compound, space group, case, functional, remark, result, experimental value
trigonal MgSnN2 (magnesium tin nitride), No. 156, -, DFT-PBE, doubtful, Hill-averaged shear modulus GH 56.61 GPa; Young's modulus (Voigt–Reuss–Hill average) 145.7 GPa; elastic stiffness coefficient c11 204.1 GPa; elastic stiffness coefficient c12 86.81 GPa; elastic stiffness coefficient c13 63.09 GPa; elastic stiffness coefficient c33 194.1 GPa, -
IrCoNi2Al4, Pmmm, -, PET-OMat-S (machine-learned potential), -, Hill-averaged shear modulus GH 75.70 GPa; Young's modulus (Voigt–Reuss–Hill average) 198.4 GPa, -
orthorhombic Si7Sn3, No. 44, -, SevenNet-0 (machine-learned potential), -, Hill-averaged shear modulus GH 28.07 GPa; Young's modulus (Voigt–Reuss–Hill average) 73.57 GPa, -
monoclinic PtS2SnTe2, No. 8, -, PET-MAD-S 1.6 (machine-learned potential), -, Hill-averaged shear modulus GH 19.99 GPa; Young's modulus (Voigt–Reuss–Hill average) 51.01 GPa, -
InAlO3, R32, -, DFT-PBEsol, -, Hill-averaged shear modulus GH 90.14 GPa; Young's modulus (Voigt–Reuss–Hill average) 235.2 GPa; elastic stiffness coefficient c11 355.2 GPa; elastic stiffness coefficient c12 169.8 GPa; elastic stiffness coefficient c13 121.2 GPa, -
Mo3CrN4, P-6m2, P3m1 order with 6% unlike pairs, PET-OMat-S (machine-learned potential), -, Hill-averaged shear modulus GH 198.1 GPa; Young's modulus (Voigt–Reuss–Hill average) 488.7 GPa; highest zone-center phonon frequency of the computed cell 573.1 cm⁻¹; relative energy vs. P-3m1 ordering -0.420 meV per atom; ν (Hill average) 0.234; polycrystalline longitudinal sound velocity 8.183 km s⁻¹, -
trigonal AlInSb2, No. 156, -, MACE-MPA-0 (machine-learned potential), -, Hill-averaged shear modulus GH 20.21 GPa; Young's modulus (Voigt–Reuss–Hill average) 52.57 GPa; elastic stiffness coefficient c11 70.78 GPa; elastic stiffness coefficient c12 34.23 GPa; elastic stiffness coefficient c13 24.87 GPa; elastic stiffness coefficient c33 86.69 GPa, -
trigonal Ga7InSSe7, No. 156, -, SevenNet-0+D3(BJ) (machine-learned potential), -, Hill-averaged shear modulus GH 16.19 GPa; Young's modulus (Voigt–Reuss–Hill average) 41.59 GPa; elastic stiffness coefficient c11 80.87 GPa; elastic stiffness coefficient c12 28.61 GPa; elastic stiffness coefficient c13 10.74 GPa; elastic stiffness coefficient c33 45.40 GPa, -
orthorhombic C4Li3Ni, No. 71, -, PET-OMat-S (machine-learned potential), -, Hill-averaged shear modulus GH 48.36 GPa; Young's modulus (Voigt–Reuss–Hill average) 117.7 GPa; ν (Hill average) 0.217; polycrystalline longitudinal sound velocity 7.148 km s⁻¹; transverse sound velocity vt of the polycrystalline aggregate 4.299 km s⁻¹; Debye temperature from elastic wave velocities 654.5 K, -
monoclinic Al4Ga4P7Sb, No. 6, -, GFN1-xTB (tight binding), -, Hill-averaged shear modulus GH 36.04 GPa; Young's modulus (Voigt–Reuss–Hill average) 91.92 GPa, -
rhombohedral CCrHf4N4, No. 160, -, SevenNet-l3i5 (machine-learned potential), -, Hill-averaged shear modulus GH 71.21 GPa; Young's modulus (Voigt–Reuss–Hill average) 193.8 GPa; elastic stiffness coefficient c11 368.5 GPa; elastic stiffness coefficient c12 215.0 GPa; elastic stiffness coefficient c13 170.2 GPa; elastic stiffness coefficient c33 283.4 GPa, -
tetragonal GeO8SiSn2, No. 82, -, SevenNet-l3i5+D3(BJ) (machine-learned potential), -, Hill-averaged shear modulus GH 49.90 GPa; Young's modulus (Voigt–Reuss–Hill average) 136.9 GPa; elastic stiffness coefficient c11 329.4 GPa; elastic stiffness coefficient c12 185.1 GPa; elastic stiffness coefficient c13 118.2 GPa; elastic stiffness coefficient c33 196.6 GPa, -
tetragonal BiLiS4Zn, No. 82, at 0.5 GPa, DFT-PBE, -, Hill-averaged shear modulus GH 11.48 GPa; Young's modulus (Voigt–Reuss–Hill average) 29.41 GPa; elastic stiffness coefficient c11 29.64 GPa; elastic stiffness coefficient c12 12.62 GPa; elastic stiffness coefficient c13 22.08 GPa, -
cubic perovskite sodium metaantimonate, -, -, DFT (r2SCAN), -, Hill-averaged shear modulus GH 120.5 GPa; Young's modulus (Voigt–Reuss–Hill average) 295.9 GPa; elastic stiffness coefficient c11 410.9 GPa; elastic stiffness coefficient c12 66.29 GPa; elastic stiffness coefficient c44 94.54 GPa, -
CdSc2SnO6, P-6m2, -, MACE-MPA-0 (machine-learned potential), -, Hill-averaged shear modulus GH 20.02 GPa; Young's modulus (Voigt–Reuss–Hill average) 56.65 GPa; elastic stiffness coefficient c11 200.4 GPa; elastic stiffness coefficient c12 186.8 GPa; elastic stiffness coefficient c13 79.49 GPa; elastic stiffness coefficient c33 92.20 GPa, -
tetragonal As2Ga3N, No. 119, -, DFT (r2SCAN), -, Hill-averaged shear modulus GH 52.73 GPa; Young's modulus (Voigt–Reuss–Hill average) 133.1 GPa; elastic stiffness coefficient c11 182.5 GPa; elastic stiffness coefficient c12 39.01 GPa; elastic stiffness coefficient c13 66.81 GPa; elastic stiffness coefficient c33 132.9 GPa, -
trigonal CuNiRu, No. 156, -, PET-OMat-S (machine-learned potential), -, Hill-averaged shear modulus GH 91.98 GPa; Young's modulus (Voigt–Reuss–Hill average) 238.9 GPa; elastic stiffness coefficient c11 361.1 GPa; elastic stiffness coefficient c12 138.3 GPa; elastic stiffness coefficient c13 112.8 GPa; elastic stiffness coefficient c33 335.8 GPa, -
trigonal AsGa2Sb, No. 156, on the lattice of Al2AsSb, DFT-PBEsol, -, Hill-averaged shear modulus GH 33.06 GPa; Young's modulus (Voigt–Reuss–Hill average) 82.35 GPa; elastic stiffness coefficient c11 100.5 GPa; elastic stiffness coefficient c12 35.73 GPa; elastic stiffness coefficient c13 22.60 GPa; elastic stiffness coefficient c33 123.0 GPa, -
tetragonal AlAs2Ga3P2, No. 115, -, SevenNet-l3i5 (machine-learned potential), -, Hill-averaged shear modulus GH 35.32 GPa; Young's modulus (Voigt–Reuss–Hill average) 90.39 GPa; elastic stiffness coefficient c11 123.0 GPa; elastic stiffness coefficient c12 27.25 GPa; elastic stiffness coefficient c13 53.04 GPa; elastic stiffness coefficient c33 103.2 GPa, -
wurtzite indium monoantimonide, -, -, DFT (LDA), doubtful, Hill-averaged shear modulus GH 21.05 GPa; Young's modulus (Voigt–Reuss–Hill average) 54.86 GPa; elastic stiffness coefficient c11 76.48 GPa; elastic stiffness coefficient c12 36.39 GPa; elastic stiffness coefficient c13 24.86 GPa; elastic stiffness coefficient c33 92.59 GPa, "InSb (zincblende, F-43m): shear modulus 24.2 GPa (isotropic polycrystal average), Young's modulus 61.9 GPa (isotropic polycrystal average)"
rhombohedral HgMgSeTe, No. 160, -, SevenNet-l3i5+D3(BJ) (machine-learned potential), -, Hill-averaged shear modulus GH 11.66 GPa; Young's modulus (Voigt–Reuss–Hill average) 31.98 GPa; elastic stiffness coefficient c11 61.63 GPa; elastic stiffness coefficient c12 34.79 GPa; elastic stiffness coefficient c13 29.62 GPa; elastic stiffness coefficient c33 63.16 GPa, -
tetragonal AlN4Sc2Y, No. 123, -, DFT-PBE, -, Hill-averaged shear modulus GH 134.2 GPa; Young's modulus (Voigt–Reuss–Hill average) 322.0 GPa; elastic stiffness coefficient c11 354.6 GPa; elastic stiffness coefficient c12 57.05 GPa; elastic stiffness coefficient c13 106.7 GPa, -
trigonal CrMoN2, No. 164, -, SevenNet-l3i5 (machine-learned potential), -, Hill-averaged shear modulus GH 117.2 GPa; Young's modulus (Voigt–Reuss–Hill average) 308.1 GPa; elastic stiffness coefficient c11 385.3 GPa; elastic stiffness coefficient c12 196.9 GPa; elastic stiffness coefficient c13 179.6 GPa; elastic stiffness coefficient c33 675.0 GPa, -
tetragonal GeO2 (germanium oxide), No. 136, on the lattice of TiO2, MACE-MPA-0+D3(BJ) (machine-learned potential), -, Hill-averaged shear modulus GH 106.0 GPa; Young's modulus (Voigt–Reuss–Hill average) 248.8 GPa; elastic stiffness coefficient c11 179.5 GPa; elastic stiffness coefficient c12 44.41 GPa; elastic stiffness coefficient c13 106.7 GPa; elastic stiffness coefficient c33 401.4 GPa, "unstrained GeO2 (P42/mnm): C11 337.2 GPa (single crystal, ultrasonics), C12 188.2 GPa (single crystal, ultrasonics); unstrained GeO2 (rutile structure, P42/mnm): C13 187.4 GPa (298 K), C33 599.4 GPa (298 K); unstrained GeO2 (tetragonal, P42/mnm): shear modulus 150 GPa, Young's modulus 378 GPa (isotropic average)"
YAlO3, R3m, -, DFT-PBE, -, Hill-averaged shear modulus GH 76.83 GPa; Young's modulus (Voigt–Reuss–Hill average) 200.2 GPa; elastic stiffness coefficient c11 239.3 GPa; elastic stiffness coefficient c12 115.1 GPa; elastic stiffness coefficient c13 136.2 GPa, -
hexagonal Li8SnO6 (octalithium stannate), No. 185, -, DFT (r2SCAN), -, Hill-averaged shear modulus GH 46.38 GPa; Young's modulus (Voigt–Reuss–Hill average) 115.6 GPa; elastic stiffness coefficient c11 132.5 GPa; elastic stiffness coefficient c12 56.16 GPa; elastic stiffness coefficient c13 44.07 GPa, -
orthorhombic Hg3Mg2S5, No. 44, -, SevenNet-l3i5 (machine-learned potential), -, Hill-averaged shear modulus GH 14.99 GPa; Young's modulus (Voigt–Reuss–Hill average) 40.62 GPa; ν (Hill average) 0.355; polycrystalline longitudinal sound velocity 3.552 km s⁻¹; transverse sound velocity vt of the polycrystalline aggregate 1.685 km s⁻¹; Debye temperature from elastic wave velocities 191.8 K, -
tetragonal AlNb2TaW4, No. 123, -, PET-MAD-S 1.6 (machine-learned potential), -, Hill-averaged shear modulus GH 86.32 GPa; Young's modulus (Voigt–Reuss–Hill average) 227.5 GPa; elastic stiffness coefficient c11 332.6 GPa; elastic stiffness coefficient c12 133.9 GPa; elastic stiffness coefficient c13 159.6 GPa; elastic stiffness coefficient c33 299.4 GPa, -
cubic Cl3CsHg, No. 221, -, PBE+D3, -, Hill-averaged shear modulus GH 12.85 GPa; Young's modulus (Voigt–Reuss–Hill average) 34.12 GPa; elastic stiffness coefficient c11 51.10 GPa; elastic stiffness coefficient c12 23.96 GPa; elastic stiffness coefficient c44 12.39 GPa; ν (Hill average) 0.328, -
cubic CaNbO3, -, -, SevenNet-0 (machine-learned potential), -, Hill-averaged shear modulus GH 56.43 GPa; Young's modulus (Voigt–Reuss–Hill average) 153.2 GPa; elastic stiffness coefficient c11 339.4 GPa; elastic stiffness coefficient c12 98.19 GPa; elastic stiffness coefficient c44 32.06 GPa; ν (Hill average) 0.357, -
rhombohedral Mg2O7Zn5, No. 160, -, rigid-ion Morse (force field), -, Hill-averaged shear modulus GH 35.50 GPa; Young's modulus (Voigt–Reuss–Hill average) 98.30 GPa; elastic stiffness coefficient c11 212.4 GPa; elastic stiffness coefficient c12 115.7 GPa; elastic stiffness coefficient c13 98.14 GPa; elastic stiffness coefficient c33 229.5 GPa, -
WC-type ZrS, P-6m2, -, DFT (LDA), -, Hill-averaged shear modulus GH 98.80 GPa; Young's modulus (Voigt–Reuss–Hill average) 246.5 GPa; elastic stiffness coefficient c11 242.7 GPa; elastic stiffness coefficient c12 102.1 GPa; elastic stiffness coefficient c13 118.6 GPa; elastic stiffness coefficient c33 315.8 GPa, -